According to PET-OMat-S (machine-learned potential), YAg4Ga (Cmmm) has a bulk modulus of 76 GPa.

According to HSE, Cs$_{6}$BiSbTe$_{6}$ (R3m, no. 160) (remark: doubtful: it includes the strain energy of another functional's geometry) has an enthalpy of formation of -0.88 eV per atom.

According to r²SCAN, HfZr$_{2}$Ag (P4/mmm, no. 123) (-1% biaxial strain in the (110) plane) has a unit cell dimension a of 3.188 Å, a unit cell dimension c of 8.335 Å, a ρ of 9.190 g/cm3, a nearest-neighbor distance averaged over all atoms of 3.028 Å, a shortest Ag–X distance (X in the first shell) of 3.003 Å and a largest Ag–ligand distance in the first coordination shell of 3.188 Å.

As measured, unstrained Co3Sn2S2 (R-3m) has a saturation moment per atom of 0.1243 μB (powder, magnetisation). According to r²SCAN, Co3Sn2S2 (R-3m) (-1.5% biaxial strain in the (10-10) plane) has a total magnetic moment per atom of 0.14 Bohr magnetons per atom.